Calculated properties

Compound & Symmetry & Case & Theory & Result & experimental value \\
\hline
α-SnS & Pnma, no. 62 & P = 3 GPa & DFT (r2SCAN) & lattice constant a 11.01 Å; lattice constant b 3.938 Å; lattice constant c 4.305 Å; density 5.367 g/cm³; mean distance to the nearest neighbour 2.621 Å; shortest distance from Sn to its first shell of neighbours 2.621 Å & SnS (Pnma): a = 11.188, b = 3.977, c = 4.318 Å (295 K, powder XRD, on the paper's own axes); SnS (Pnma) at ambient pressure: density = 5.08 g/cm³ (288 to 298 K) \\
V2Ru & P-3m1, no. 164 & - & DFT (r2SCAN) & lattice constant a 4.210 Å; lattice constant c 5.154 Å; density 8.518 g/cm³; mean distance to the nearest neighbour 2.555 Å & - \\